DFT-r2SCAN run on MnP-type PdSn finished: a = 6.156 Å, b-axis length = 3.916 Å, cell parameter along the c axis = 6.479 Å, crystallographic density Dx = 9.576 g/cm3, mean nearest-neighbor separation = 2.668 Å, minimum interatomic distance = 2.668 Å [lab value: a = 6.13, b = 3.87, c = 6.32 Å (diffraction, on the paper's own axes)]
DFT-r2SCAN run on high-temperature clinoenstatite (MgSiO3) (C2/c), (001) surface, 9.8 Å film finished: ionization potential (IP) = 6.46 eV
DFT-r2SCAN run on In6PSb5 (P-3m1), Sn-on-Sb substitution (SnSb) (site 2 of 3), x_Sn = 20% (remark: doubtful: the k-mesh, or the interpolation on it, may be too coarse) finished: average DOS within approximately ±0.4 eV of the Fermi level = 0.512 states/eV per atom
MACE-MPA-0+D3(BJ) (machine-learned potential) run on ordered AlP0.5Sb0.5 (P-4m2), neutral Al-on-P antisite (AlP), 32-atom supercell, referenced to the pure elements finished: ΔEf = 2.57 eV
DFT-PBEsol run on HfZr2SiO8 (I-4) finished: a = 4.940 Å, cell parameter along the c axis = 10.37 Å
DFT-r2SCAN run on eta-AuSn4 (Ccce) finished: average DOS within approximately ±0.2 eV of the Fermi level = 0.383 states/eV per atom
MACE-MPA-0 (machine-learned potential) run on dolomite (CaMgC2O6) finished: formation enthalpy = -2.34 eV/atom [lab value: formation enthalpy -2328 kJ/mol (dolomite, 298 K)]
DFT-PBE run on (100)-oriented TaMoGe2Si2 surface (C2/m), 12.2 Å thin film finished: electron work function = 4.09 eV
PBE0 run on (11-20)-oriented ordered PbS0.2Se0.4Te0.4 surface (R3m), 6.6 Å thin film finished: computed energy gap = 1.58 eV
DFT-PBEsol run on ordered AuBr0.25Cl0.75 (Imm2) finished: formation enthalpy = -0.18 eV/atom
r2SCAN+rVV10 run on TaMoSe4 (P-6m2) finished: average DOS within approximately ±0.4 eV of the Fermi level = 0.345 states/eV per atom
DFT-PBEsol run on (110)-oriented LiTiO2 surface (P4/mmm), 6.3 Å thin film finished: electron work function = 2.30 eV
DFT-PBE run on ordered Al0.25Ga0.75Se0.5S0.5, freestanding sheet finished: mixing enthalpy ΔH_mix with respect to Al2SeS and Ga2SeS in the same 2D structure = 6.986 meV atom⁻¹
DFT-PBE run on 1T-NbSe2 (P-3m1), sheet, 1 layer finished: electron work function = 4.91 eV [lab value: NbSe2 (P63/mmc): work function 5.9 eV]
DFT (LDA) run on BiSbSeTe2 (R3m), freestanding sheet, 3-layer stack (remark: doubtful) finished: conduction band minimum below the vacuum level = 4.77 eV
PBE+D3(BJ) run on Mg3H4Se5 (P-3m1), neutral H self-interstitial (H(i)), 36-atom supercell, referenced to the pure elements finished: ΔEf = 1.11 eV